Compound	Symmetry	Method	Result	measured
Sc5Pb3	P63/mcm	AM05	cell parameter a 8.456 angstrom; length of lattice vector c 6.104 angstrom	a = 8.467, c = 6.158 Å (diffraction)
CdSb	Pbca	BEEF-vdW	cell parameter a 6.734 angstrom; lattice constant b 8.481 angstrom; length of lattice vector c 8.811 angstrom	a = 6.471 Å (286 K, on the paper's own axes)